Computed values

Crystal, Symmetry, Case, Theory, Remark, Result, measured
Hf2ZrC3, P-3m1, "(10-10) surface, 11.3 Å film", WC, -, calculated band gap 0.00 eV, -
LaSO, Cmce, "(110) surface, 8.0 Å film", PBEsol+D3(BJ), -, electron affinity 1.88 eV, -
wurtzite mercury(II) selenide, P63mc, "(11-20) face, 8.7-Å-thick slab", GGA-PBEsol, -, surface energy 0.17 J/m², -
manganese ditelluride, Pa-3, "(001) face, 12.6-Å-thick slab", GGA-PBE, doubtful: it includes the strain energy of another functional's geometry, surface energy 0.29 J/m², -
YScN2, C2/m, -, GGA-PBEsol, -, bulk modulus 184 GPa, -
2H-tantalum disulphide, P63/mmc, "bromine-for-sulfur substitution, sublattice concentration 1/16", rev-vdW-DF2, doubtful: it includes the strain energy of another functional's geometry, substitution energy -0.17 eV, -
GeSi3O8, Pmmm, -, GGA-PBE, -, volume 8.4 Å³ per atom, -
AuCuSn2, Pnnm, -, SevenNet-l3i5 (machine-learned potential), without LO-TO splitting, top optical phonon 170 cm⁻¹, -
Co4NiSi10, C2/m, "gallium-for-silicon substitution (site 4 of 5), sublattice concentration 1/30", GGA-PBE, -, substitution energy 0.39 eV, -
Mg3SeTe2, I-4m2, "manganese-for-magnesium substitution (next to 2 Se and 2 Te), 6.67% Mn doping", HSE06, -, calculated widest gap near the Fermi level 2.914 eV; calculated gap between filled and empty levels 2.914 eV; net spin moment of the cell 5 μB; largest spin moment on one atom 4.492 μB, -
orthorhombic osmium diboride, -, "neutral vacant osmium site, boron-rich, 24 atoms/cell", GGA-PBE, -, defect formation energy 2.49 eV, -
rutile hafnium(IV) oxide, -, "(001) face, 11.3-Å-thick slab", GGA-PBE, -, ionization potential 5.46 eV, -
rhombohedral germanium(II) telluride, -, "(11-20) face, 16.9-Å-thick slab", HSE06@PBE, -, electron affinity 3.95 eV, "GeTe (R3m): electron affinity 4.2 eV (2e+20 carriers per cm³, from Al-Al2O3-GeTe junction, tunnelling)"
PbSnSeTe, R3m, "(11-20) face, 4.5-Å-thick slab", GGA-PBE, -, electron affinity 3.57 eV, -
cubic boron monoarsenide, F-43m, "(110) face, 15.3-Å-thick slab", r²SCAN, -, ionization potential 5.27 eV, -
CoNiSi4, P4/mmm, "(101) surface, 12.3 Å film", revPBE, -, density of states within about 0.2 eV of the Fermi level 0.259 states/eV per atom, -
Pt3S2Se4, P-3m1, "tin-for-platinum substitution (next to 6 Se), sublattice concentration 1/12", MACE-MPA-0 (machine-learned potential), doubtful: it includes the strain energy of another functional's geometry, substitution energy 0.19 eV, -
BaAg2Ga, R-3m, -, MACE-MPA-0 (machine-learned potential), -, energy of formation -0.26 eV per atom, -
MgZnO2, P-4m2, -, GGA-PBE, -, shear modulus (Hill average) 43.89 GPa; Young's modulus (Hill average) 117.6 GPa; energy of mixing from ZnO and MgO in the F-43m structure -13.71 meV/atom, -
RuCo, R-3m, "(11-20) surface, 3.9 Å film", SevenNet-0 (machine-learned potential), not the ground state, surface energy 2.84 J/m², -
Zr4MoC5, R-3m, "neutral Mo-on-Zr antisite (site 1 of 2), 30-atom cell", GGA-PBE, -, mean outward shift of the defect site's first shell of neighbours -0.077 Å; largest shift of a host atom 0.187 Å, -
BaFe2Se3, Pnma, "(001) surface, 8.9 Å film", r²SCAN, not the ground state; doubtful, density of states within about 0.2 eV of the Fermi level 0.264 states/eV per atom; spin polarisation near the Fermi level 24.03 %, -
InGaSb2, P1, "tellurium-for-antimony substitution (next to 2 Ga and 2 In), sublattice concentration 1/18", PET-OMat-S+D3(BJ) (machine-learned potential), -, substitution energy -0.23 eV, -
ditantalum pentoxide, Cmmm, -, optB88-vdW, -, volume 13.8 Å³ per atom, Ta2O5 (Pmmm): volume 12.73 Å³/atom (diffraction)
hexagonal rhenium diboride, P63/mmc, -, GGA-PBE, -, density of states within about 0.2 eV of the Fermi level 0.217 states/eV per atom, -
SrSnP, P4/nmm, "(100) face, 8.6-Å-thick slab", GGA-PBEsol, "doubtful: the k-mesh, or the interpolation on it, may be too coarse", density of states within about 0.2 eV of the Fermi level 0.334 states/eV per atom, -
cristobalite silicon(IV) oxide, P41212, -, HSE06, -, calculated band gap 7.36 eV, "SiO2 (quartz, P3121): band gap 9.0 eV (approximate)"
AlInGa8Sb10, Pm, -, GGA-PBEsol, -, energy of mixing from InGa4Sb5 and AlGa4Sb5 in the R3m structure -0.132 meV/atom, -
CdSnSb2, R3m, "bismuth-for-tin substitution, sublattice concentration 1/7", GGA-PBEsol, -, substitution energy 0.51 eV, -
BaCuTeF, P4/nmm, "(100) face, 6.5-Å-thick slab", LDA, -, surface energy 0.57 J/m², -
ScAgGe, P-62m, "(10-10) surface, 9.8 Å film", r²SCAN, -, work function 4.32 eV, -
SnGeBi4Te8, Cm, "2D sheet, 2-layer slab", PBE+D3(BJ), doubtful, work function 5.11 eV, -